DFT results

Compound, Symmetry, Case, Theory, Remark, Result, experiment
RuNi2Co, Cmmm, -, PBE, -, total magnetic moment per atom 0.81 μ_B/atom, -
rock-salt titanium nitride, -, -, PBEsol, -, cell volume per atom 9.4 Å³/atom, volume 9.49 Å³/atom (diffraction)
SnGe3Te4, Cm, "biaxial ε∥ = -1.5%, (001) plane", r2SCAN, -, directionally averaged hole effective mass (harmonic mean) 0.166 m_e, -
HfMgSi2O7, C2, -, HSE06@PBE, -, computed energy band gap 6.64 eV, -
Re2S3Se, P3m1, -, PBE+D3(BJ), -, density of electronic states g(E) within roughly 0.2 eV on either side of the Fermi level 0.778 states/eV per atom, -
HZO (HfZrO4), P-4m2, "biaxially strained by +1.6% in the (001) plane, cell otherwise fixed", PET-MAD-S 1.6 (machine-learned potential), -, strain energy 10.62 meV per atom; direction-averaged in-plane stress σip (positive for tension) 9.190 GPa, -
VTiHfN3, P-3m1, "P-3m1 ordering, 33% unlike pairs", PBE, -, density of electronic states g(E) within roughly 0.4 eV on either side of the Fermi level 0.534 states/eV per atom, -
GeSiC2, P63mc, -, GW (G0W0 from PBE), -, computed Eg^dir 4.495 eV, -
WC-type tantalum nitride, -, -, PET-OMAD-S (machine-learned potential), -, G_VRH 200.4 GPa; VRH-averaged elastic modulus E 495.9 GPa; single-crystal elastic constant C11 564.7 GPa; single-crystal elastic constant C12 181.9 GPa; single-crystal elastic constant C13 160.6 GPa; single-crystal elastic constant C33 706.3 GPa, "TaN (ε, P-62m): Young's modulus 575.65 GPa (293 K)"
AlInSc5N7, Cm, "biaxially strained by -2.4% in the (001) plane, cell otherwise fixed", revPBE, -, computed Eg^dir 1.023 eV, -
Ti2CaBaO6, Pmm2, -, PBE, doubtful: it includes the strain energy of another functional's geometry, formation enthalpy -3.10 eV/atom, -
Sn2K2PSb, P3m1, -, PBE, -, B0 24 GPa, -
Pb8S3Se5, Pm, -, mBJ, doubtful, directionally averaged hole effective mass (harmonic mean) 0.177 m_e, -
AlGaIn2P4, Pm, -, PBE, -, cell volume per atom 23.5 Å³/atom, -
Zn2Sb, P4/nmm, -, PBE, doubtful, lattice parameter c 6.393 angstrom, -
delta′-Ti2N, I41/amd, -0.75% biaxial strain in the (001) plane, GFN1-xTB (tight binding), -, strain energy 0.855 meV per atom; direction-averaged in-plane stress σip (positive for tension) -1.709 GPa, -
tungsten disulfide (WS2), -, atomically thin sheet, WC, -, EA 3.80 eV, -
SnSiGe2, P3m1, "biaxially strained by +3% in the (0001) plane, cell otherwise fixed", GFN1-xTB (tight binding), -, strain energy 19.11 meV per atom; direction-averaged in-plane stress σip (positive for tension) 3.654 GPa, -
CsCl-type SiRu, -, -, PBE, without LO-TO splitting, ω_max(Γ) 224 cm⁻¹, -
InAl3P2As2, Fmm2, -, PBE, -, lattice parameter along the a axis 8.082 angstrom; unit cell dimension b 8.108 angstrom; lattice parameter c 11.44 angstrom; ρ 3.613 g/cm³; average nearest-neighbor distance 2.439 angstrom, -
YRh3C, Pm-3m, "+3% uniaxial strain along [111], other dimensions held", r2SCAN+D3(BJ), -, lowest q = 0 optical phonon frequency ν_opt (minus sign if imaginary) 86.63 cm⁻¹, -
ZrTaTi2Si4, Pmm2, -, PET-OMat-S (machine-learned potential), -, cell volume per atom 16.0 Å³/atom, -
AlGaSc2O6, P-6m2, -, r2SCAN, -, electron effective mass 0.59 m_e, -
Ge7SiC8, P3m1, "biaxial ε∥ = +0.8%, (0001) plane", rev-vdW-DF2, -, density of electronic states g(E) within roughly 0.4 eV on either side of the Fermi level 0.173 states/eV per atom; strain energy 1.588 meV per atom; direction-averaged in-plane stress σip (positive for tension) 2.500 GPa, -
ZnCd3Se4, Pm, [100] axis strained uniaxially by +2.4%, PBEsol, -, "directionally averaged hole effective mass (harmonic mean) 0.173 m_e; strain energy 3.046 meV per atom; σ (uniaxial, tension positive) 1.666 GPa", -
cubic zirconium dihydride, -, -, PBEsol, -, lattice parameter along the a axis 4.763 angstrom; ρ 5.731 g/cm³; average nearest-neighbor distance 2.063 angstrom, "ZrH2 (fct, I4/mmm): density 5.61 g/cm³"
manganese sulfide (MnS), R-3m, "biaxial ε∥ = +3.6%, (0001) plane", PBEsol, -, cell volume per atom 16.6 Å³/atom, unstrained MnS (F-43m): volume 21.95 Å³/atom (diffraction)
thorium titanate (ThTi2O6), C2/c, -, PBEsol, -, directionally averaged hole effective mass (harmonic mean) 2.323 m_e, -
SnGeSi6, P-42m, at 1.5 gigapascals, GW (G0W0 from PBE), -, computed energy band gap 0.52 eV, -
WNbO4, Pmn21, -, PBEsol, -, cell volume per atom 11.3 Å³/atom, -
TaNbN2, P-6m2, -, SCAN, -, density of electronic states g(E) within roughly 0.2 eV on either side of the Fermi level 0.051 states/eV per atom, -
ZnMgO2, C2/m, [100] axis strained uniaxially by -2.4%, LDA, doubtful, directionally averaged hole effective mass (harmonic mean) 0.932 m_e, -